DFT results

DFT-HSE06 run on Ti2TaBa3O9 [P-3m1, No. 164] finished: volume = 13.0 Å³/atom
DFT-HSE06 run on Al5In2Sb7 [I-4m2, No. 119], Cd substituting for Al (site 3 of 3), 1 in 10 (remark: doubtful: it includes the strain energy of another functional's geometry) finished: substitution energy = 0.98 eV
AM05 run on orthorhombic W3In2O12 finished: volume = 19.1 Å³/atom; vs experiment: volume = 18.38 Å³/atom (diffraction)
DFT-PBEsol run on RuNb3 [P4/mmm, No. 123], Sc substituting for Nb (next to 8 Nb), 1 in 24 finished: density of states within about 0.4 eV of the Fermi level = 0.661 states/eV per atom
WC run on TiRuRhAl [F-43m] finished: density of states within about 0.2 eV of the Fermi level = 0.074 states/eV per atom
DFT-HSE06 run on ordered Cd0.8Zn0.2S [I-4, No. 82], N substituting for S (next to 4 Cd), 20% N finished: calculated widest gap near the Fermi level = 1.869 eV, calculated gap between filled and empty levels = 0.000 eV
r2SCAN+rVV10 run on La2PdNi3As4 [P-4m2], neutral Pd-on-Ni antisite (4-fold site), 30-atom cell, from the pure elements (remark: doubtful: it includes the strain energy of another functional's geometry) finished: formation energy = -0.67 eV
vdW-DF3-opt1 run on In2AlP3 [Cmc21], (010) surface, 10.5 Å film finished: calculated band gap = 1.16 eV
DFT-r2SCAN run on Ba2P7Br [P21/m, No. 11], As substituting for P (site 5 of 5), 1 in 28 finished: calculated widest gap near the Fermi level = 1.762 eV, calculated gap between filled and empty levels = 1.762 eV
DFT-PBEsol run on Ga3Au4La [P4/mmm, No. 123], Al substituting for Ga (5-fold site), 1 in 12 finished: density of states within about 0.4 eV of the Fermi level = 0.437 states/eV per atom
DFT-PBEsol run on InTi2N MAX phase, Sc substituting for In, 1 in 8 finished: density of states within about 0.4 eV of the Fermi level = 0.587 states/eV per atom
PET-OMAD-S (machine-learned potential) run on Y6SiAs2Se3 [C2/m, No. 12], neutral As-site vacancy, 36-atom cell, from the pure elements finished: formation energy = 3.92 eV
DFT-r2SCAN run on TiTa5W6 [C2/m], neutral O interstitial, 24-atom cell finished: largest shift of a host atom = 0.337 Å
DFT-r2SCAN run on L12 Pd3Fe, Zr substituting for Fe, 1 in 8 (remark: doubtful) finished: net spin moment of the cell = 31.29 μB
HISS run on Ag7ZnPt [Imm2, No. 44] finished: volume = 16.9 Å³/atom
DFT-PBEsol run on Ga2InAg [P4/mmm, No. 123], neutral In on the Ag site, 32-atom cell finished: density of states within about 0.4 eV of the Fermi level = 0.366 states/eV per atom